Ta2AuAl(1 0 0) surface in I4/mmm, no. 139, film 5.8 angstroms in thickness; vdW-DF3-opt1; workfunction 4.32 eV
Al4N3P in Cmc21, no. 36, C_N (site 1 of 2), 1 in every 18 substituted; DD-r2SCANH (remark: doubtful); theoretical width of the largest electronic gap close to E_F 1.615 eV
Pt5PdZn2 in Pbam, no. 55, Cd_Zn, 1 in every 8 substituted; HSE06; average DOS within approximately ±0.4 eV of the Fermi level 0.649 states/eV per atom
ordered Hg0.5Zn0.5S in Pmc21, no. 26; HSE06; theoretical min. direct gap 1.608 eV; harmonic average of the effective mass of holes over crystal directions 0.376 m₀
Mg2BiN in R-3m, no. 166, neutral Mg_Bi, 28 atoms per supercell, pure elements as reference; r2SCAN; formation energy 0.37 eV
Ti2FeIr2PdAl2 in P-4m2, no. 115, In_Ir (8-fold site), 1 in every 8 substituted; r2SCAN; substitutional energy 3.17 eV
Ruddlesden–Popper Sr3Ti2O7 in I4/mmm, P substituting for O (site 1 of 3), 1 in 28; HSE06; theoretical width of the largest electronic gap close to E_F 1.498 eV; theoretical HOMO-LUMO gap 1.498 eV; net magnetic moment of the simulation cell (spin only) 1 Bohr magnetons; maximum local spin moment 0.454 Bohr magnetons; vs lab value: undoped Sr3Ti2O7 (I4/mmm): band gap 3.44 eV (powder, 295 K, diffuse reflectance)
CoPTe in Pbca, no. 61; SOGGA; theoretical band-gap energy 0.15 eV
VOBr2I in C2/m, no. 12; r2SCAN+D3(BJ); average distance from V to its 2 nearest neighbors 1.796 Å
Cr4AgZnS8 in I-4m2, no. 119, neutral Cr_S (next to 3 Cr and 1 Zn), cell size N_atoms = 28; PBEsol+DMFT; long-time d-shell moment in the paramagnet (maximum over sites) 4.302 Bohr magnetons; largest instantaneous d-shell magnetic moment 4.390 Bohr magnetons
LaAt3, I_At (2-fold site) in a sheet, 1 in every 24 substituted; HSE06; electron affinity χ 3.40 eV
WAl5 in P6322, no. 182, Hf_W, 1 in every 6 substituted; HSE06; average DOS within approximately ±0.4 eV of the Fermi level 0.167 states/eV per atom